{"formula": "Ni₄O₈SnTi", "sg": "F-43m", "xc": "r2SCAN meta-GGA", "remark": "not the ground state", "formation enthalpy [eV atom⁻¹]": -1.7}
{"formula": "hexagonal yttrium monoaluminate", "case": "ε_[1-100] = -1.6%, uniaxial", "xc": "HSE06@PBE", "computed lowest direct bandgap [eV]": 5.793}
{"formula": "Li2VScO4", "sg": "P2/m", "xc": "DFT (PBE)", "avg. NN distance at the Sc site (6 neighbors) [angstrom]": 2.106}
{"formula": "ClF₂K", "sg": "R-3m", "xc": "DFT (PBEsol)", "C33 [GPa]": 53.25, "C44 [GPa]": 11.34, "νH": 0.362, "longitudinal sound velocity vl (polycrystalline) [km s⁻¹]": 3.466, "transverse wave speed cT in a polycrystalline solid [km s⁻¹]": 1.611, "elastic-constant Debye temperature TD [K]": 208.6}
{"formula": "NbS₈TiW₂", "sg": "P3m1", "xc": "GFN1-xTB (tight binding)", "computed energy gap [eV]": 0.0}
{"formula": "Ag₁₀Cu₂SbSn₃", "sg": "Pm", "xc": "LAK", "electronic density of states near the Fermi level (within about 0.4 eV) [states/eV per atom]": 0.243}
{"formula": "m-zirconium oxide", "xc": "DFT (PBE)", "incompressibility [GPa]": 188, "experiment": "bulk modulus 187 GPa (single crystal, average of single-crystal elastic constants from Brillouin scattering)"}
{"formula": "CdSiN2", "sg": "P-6m2", "xc": "DFT-LDA", "average volume per atom [Å³/atom]": 14}